First-principles data

WMoS4 in Pc / r²SCAN+D3(BJ) / hole eff. mass (directional harmonic avg.) 0.679 m_0
In3Al3N5P in Cm, Si_{Al} (site 2 of 3), on 1 of 9 sublattice sites / DFT-PBEsol / lattice parameter a 12.89 Å / cell parameter along the b axis 3.399 Å / unit-cell edge length c 8.150 Å / average distance from the dopant site to its 4 nearest neighbors 1.853 Å / relative change in volume per atom -0.231 %
NbVO5 in P2_1/m, (0 1 0)-oriented surface, t_film = 7.4 Å / r²SCAN+D3(BJ) / electron affinity (EA) 5.02 eV
Sc7BCl12 in R-3, Mg_{Sc} (next to 6 Cl), on 1 of 14 sublattice sites / MACE-MPA-0 (machine-learned potential) / substitution energy E_sub 0.21 eV
SrMg2InGe in I4mm, (1 0 0)-oriented surface, t_film = 6.8 Å / r²SCAN+SOC / vacuum work function 3.50 eV
RbCaVI6 in P312 / DFT-PBEsol / net magnetic moment μ 0.22 μ_B/atom
Mg2LaZn2 in I4/mmm, (1 0 0)-oriented surface, t_film = 8.6 Å / DFT (LDA) (remark: doubtful: it includes the strain energy of another functional's geometry) / surface energy per unit area 1.00 J/m²
CoPt in P2_1/m / DFT (r2SCAN) / density of states within about 0.4 eV of the Fermi energy 0.779 states/eV per atom / spin polarisation in the vicinity of the Fermi level -68.45 % / maximum spin magnetic moment on a single atom 2.133 μ_B; vs measured: CoPt (P4/mmm): ordered moment = 1.7 μB (powder, for Co, neutron diffraction)
Au2MgSiS3Se in Cm / SG4 / volume per atom 21.0 Å³ per atom
Mg2AgAlS4 in I-42m, (1 0 0)-oriented surface, t_film = 8.5 Å / HSE12s / calculated minimum direct band gap 2.636 eV
Ca5Ag4Zn in P4/mmm, (1 1 0)-oriented surface, t_film = 10.3 Å / hybrid DFT (HSE06) / calculated bandgap energy 0.00 eV
TaMo3Se8 in P-6m2, Bi_{Se} (site 3 of 4), 12.5% Bi substitution / r²SCAN+D3(BJ) / lattice parameter a 3.339 Å / unit-cell edge length c 26.56 Å / average distance from the dopant site to its 3 nearest neighbors 2.974 Å / relative change in volume per atom 2.348 %
MgHfRhGa in F-43m, V_{Hf}×, 32-atom host supercell / HSEsol / density of states within about 0.4 eV of the Fermi energy 0.415 states/eV per atom
In2SeS in P63mc, Ga substituting for In (site 1 of 4), 1 in 24 / rVV10 / calculated energy separation between the highest filled and lowest empty states 0.167 eV
ordered MgHf0.75Zr0.25Ni2 in I4/mmm / PET-OMat-S (machine-learned potential) / isotropic aggregate V_S 2.339 km/s / Debye temperature from elastic constants 315.9 K
ordered Hf0.5Ti1.5C in P-3m1 / DFT-PBEsol / bulk modulus B 138 GPa
alpha′-Ag3In in Pm-3m, Bi substituting for Ag, 1 in 24 / vdW-DF2 (remark: doubtful) / density of states within about 0.4 eV of the Fermi energy 0.362 states/eV per atom
hexagonal perovskite rubidium cobalt trichloride in P6_3/mmc, (11-20)-oriented surface, t_film = 10.4 Å / DFT (r2SCAN) (remark: doubtful: the run may have ended in a false, metastable or unconverged electronic or spin state) / calculated bandgap energy 0.84 eV
LiBaGaP2 in C2/m, (1 0 0)-oriented surface, t_film = 21.6 Å / HSE12 / calculated bandgap energy 1.46 eV
Sc10Sb3Te3 in P-62m, In_{Sc} (next to 3 Sb, 2 Sc and 3 Te), on 1 of 20 sublattice sites / mBEEF (remark: doubtful: it includes the strain energy of another functional's geometry) / substitution energy E_sub 1.49 eV
CuCo3Ni2S8 in R3m, neutral Ni vacancy (6-fold site), 28-atom cell / DFT (r2SCAN) / density of states within about 0.4 eV of the Fermi energy 0.542 states/eV per atom
TiIrGe in P-62c, Hf_{Ti}, on 1 of 12 sublattice sites / DFT (r2SCAN) / lattice parameter a 6.875 Å / unit-cell edge length c 6.858 Å / average distance from the dopant site to its 15 nearest neighbors 3.019 Å / relative change in volume per atom 0.828 %
Mo (molybdenum) in Im-3m / DFT (r2SCAN) / volume per atom 15.6 Å³ per atom; vs measured: volume = 15.59 Å³/atom (diffraction)
La2Au3Zn4Ga in P-4m2, V_{Au}× (4-fold site), 30-atom host supercell / hybrid DFT (HSE06) / density of states within about 0.4 eV of the Fermi energy 0.488 states/eV per atom
ordered Sn0.75Ge0.25S0.25Se1.75 in Cm, isolated sheet, layer number N = 1 / r²SCAN+D3(BJ) / energy of cleavage 0.30 J/m²
LaFeGe3 in I4mm / AM05 / density of states within about 0.2 eV of the Fermi energy 0.489 states/eV per atom
L12 AuCu3, Li_{Cu}, on 1 of 24 sublattice sites / DFT (r2SCAN) / lattice parameter a 3.737 Å / average distance from the dopant site to its 12 nearest neighbors 2.654 Å / relative change in volume per atom 0.064 %
Sc2Se, (100) film, about 7 Å thick, with In for the outermost Sc / hybrid DFT (HSE06) / calculated bandgap energy 0.00 eV
SrLaGe4 in I-4m2 / hybrid DFT (HSE06) / density of states within about 0.2 eV of the Fermi energy 0.326 states/eV per atom
Al5N4As in Cm, C_{N} (site 1 of 2), on 1 of 12 sublattice sites / r²SCAN+SOC / density of states within about 0.4 eV of the Fermi energy 0.036 states/eV per atom
cubic cesium potassium antimonide, Ra_{Cs}, on 1 of 8 sublattice sites / PET-MAD-S 1.6 (machine-learned potential) / substitution energy E_sub 0.34 eV
ordered Hg0.5Zn0.5S in Cm / MACE-MPA-0 (machine-learned potential) (remark: without LO-TO splitting) / highest optical phonon frequency at Γ 293 cm⁻¹